Compound  Symmetry  Functional  Remark  Result  expt.
monoclinic AsSeI  P21/c, monoclinic  DFT (r2SCAN)  -  cell length a 9.271 Å; cell length b 4.268 Å; cell parameter along the c axis 13.408 Å; lattice angle β 132.06 deg  -
Ni3Ti-type ZrPd3  -  DFT-PBE  -  cell length a 5.684 Å; cell parameter along the c axis 9.343 Å  a = 5.612, c = 9.232 Å (D0_24)
In4Se3  Pnnm  vdW-DF-cx  -  cell length a 12.281 Å; cell length b 15.042 Å; cell parameter along the c axis 4.128 Å  a = 15.297, b = 12.308, c = 4.081 Å (orthorhombic layered, X-ray diffraction, on the paper's own axes)
monoclinic yttrium molybdenum oxide (Y2Mo4O15)  P21/c, monoclinic  hybrid DFT (HSE06)  -  cell length a 6.919 Å; cell length b 9.575 Å; cell parameter along the c axis 10.637 Å; lattice angle β 104.80 deg  a = 6.811, b = 9.583, c = 10.512 Å (monoclinic, single crystal, 293 K, single-crystal X-ray diffraction, on the paper's own axes)
orthorhombic potassium chromium oxide (K2CrO4)  Pnma, orthorhombic  DFT-PBEsol  -  cell length a 7.612 Å; cell length b 5.859 Å; cell parameter along the c axis 10.349 Å  a = 5.92 Å (oP28, on the paper's own axes)
Tl3AsS4  Pnma  hybrid DFT (HSE06)  -  cell length a 9.284 Å; cell length b 11.092 Å; cell parameter along the c axis 9.297 Å  a = 8.894, b = 10.855, c = 9.079 Å (diffraction, on the paper's own axes)
orthorhombic barium europium zinc oxide (BaEu2ZnO5)  Pnma, orthorhombic  r2SCANh  -  cell length a 12.496 Å; cell length b 5.769 Å; cell parameter along the c axis 7.175 Å  a = 7.179, b = 12.536, c = 5.791 Å (orthorhombic green phase (BaY2CuO5 type), (Pbnm setting, x-ray powder Rietveld refinement, on the paper's own axes)
B33 ZrPd  -  rev-vdW-DF2  -  cell length a 3.357 Å; cell length b 10.353 Å; cell parameter along the c axis 4.349 Å  -
monoclinic TlGaSe2  -  AM05  it relaxed far from the starting structure  cell length a 10.852 Å; cell length b 10.830 Å; cell parameter along the c axis 15.776 Å; lattice angle β 99.43 deg  a = 10.772, b = 10.771, c = 15.636 Å (monoclinic layered, literature crystal structure, on the paper's own axes)
o-Ni4B3  -  PBE+D3  -  cell length a 11.838 Å; cell length b 2.972 Å; cell parameter along the c axis 6.512 Å  a = 11.954, b = 2.982, c = 6.568 Å (diffraction, on the paper's own axes)
marcasite-type RuSb2  Pnnm, orthorhombic  HSEsol  -  cell length a 5.903 Å; cell length b 6.629 Å; cell parameter along the c axis 3.151 Å  a = 5.951, b = 6.674, c = 3.179 Å (diffraction, on the paper's own axes)
Co2VGa  Fm-3m  r2SCAN+D4  -  cell length a 5.702 Å  a = 5.779 Å
PbFeO(BO3)  Pnma  vdW-DF2  -  cell length a 6.783 Å; cell length b 6.093 Å; cell parameter along the c axis 8.959 Å  a = 6.984, b = 5.974, c = 8.345 Å (diffraction, on the paper's own axes)
monoclinic samarium oxide (Sm2O3)  C2/m, monoclinic  RPBE  -  cell length a 14.584 Å; cell length b 3.650 Å; cell parameter along the c axis 8.992 Å; lattice angle β 100.55 deg  a = 14.16, b = 3.621, c = 8.84 Å (powder X-ray diffraction, on the paper's own axes)
rock-salt SrO  Fm-3m, cubic  revTPSS  -  cell length a 5.169 Å  a = 5.161 Å (NaCl type)
hexagonal Ce3Al  -  revPBE  -  cell length a 6.773 Å; cell parameter along the c axis 5.371 Å  a = 7.04, c = 5.451 Å (α, hexagonal)
chalcopyrite AgAlS2  -  DFT-PBE  -  cell length a 5.746 Å; cell parameter along the c axis 10.501 Å  a = 5.7, c = 10.26 Å (chalcopyrite, 298 K)
tetragonal dysprosium vanadium oxide (DyVO4)  I41/amd, tetragonal  vdW-DF2  -  cell length a 7.273 Å; cell parameter along the c axis 6.441 Å  a = 7.148, c = 6.308 Å (powder)
monoclinic Na2In2GeSe6  Cc, monoclinic  rev-vdW-DF2  -  cell length a 12.767 Å; cell length b 8.165 Å; cell parameter along the c axis 12.904 Å; lattice angle β 108.97 deg  -
triclinic AgPd(IO3)3  P-1, triclinic  AM05  it relaxed far from the starting structure  cell length a 7.249 Å; cell length b 8.944 Å; cell parameter along the c axis 7.862 Å; unit cell angle ∠(b, c) 66.43 deg; lattice angle β 84.79 deg; γ 91.33 deg  -
orthorhombic MnSO4  Cmcm, orthorhombic  optB86b-vdW  -  cell length a 5.326 Å; cell length b 8.032 Å; cell parameter along the c axis 6.735 Å  a = 5.267, b = 8.046, c = 6.848 Å (diffraction, on the paper's own axes)
alpha-Na2B4O7  -  HSEsol  -  cell length a 6.499 Å; cell length b 8.611 Å; cell parameter along the c axis 10.437 Å; unit cell angle ∠(b, c) 93.17 deg; lattice angle β 94.54 deg; γ 90.64 deg  -
orthorhombic BaBr2  Pnma, orthorhombic  r2SCAN0  -  cell length a 8.310 Å; cell length b 4.983 Å; cell parameter along the c axis 9.959 Å  a = 8.276, b = 4.956, c = 9.919 Å (diffraction, on the paper's own axes)
cubic RbCaF3  -  DFT (LDA)  -  cell length a 4.348 Å  a = 4.452 Å